HSE06+D3 run on SnZrSe4 (P2/c), two-dimensional structure, 2-layer slab finished: computed minimum direct band gap = 1.294 eV
N12-SX run on K2CaSn2S4 (C2/m), (010) surface, 6.0 Å film finished: computed minimum direct band gap = 2.737 eV
HSE06 run on RbIF (I4/mmm) finished: computed minimum direct band gap = 2.642 eV
HSE06 run on Cs2AgAuCl6 (I4/mmm), (100) surface, 7.2 Å film finished: computed minimum direct band gap = 2.638 eV
r²SCAN run on Al2PAs (Pmn21), (100) face, 7.9-Å-thick slab finished: computed minimum direct band gap = 2.181 eV
HSE06 run on HfO2 (Pmn21) finished: computed minimum direct band gap = 5.793 eV; vs experiment: HfO2 (monoclinic, P21/c): smallest direct gap 5.61 eV (powder, 300 K, diffuse reflectance)
HSE12 run on Pb2MgSe3 (P-3m1), (10-10) face, 7.2-Å-thick slab finished: computed minimum direct band gap = 1.857 eV
HSE06 run on SnAg2S2Te (Cmc21), (100) face, 18.4-Å-thick slab finished: computed minimum direct band gap = 1.630 eV
r2SCAN+rVV10 run on SnGeSe2 (P21/c) finished: computed minimum direct band gap = 1.248 eV
HSE06 run on AlGa2P3 (Cc), (010) face, 17.3-Å-thick slab finished: computed minimum direct band gap = 2.429 eV
mBEEF run on SnCd2O4 (C2/m), (010) face, 8.2-Å-thick slab finished: computed minimum direct band gap = 1.286 eV
HSE06 run on CaAl2Si2-type BaMg2As2 (P-3m1), (11-20) surface, 13.4 Å film finished: computed minimum direct band gap = 1.932 eV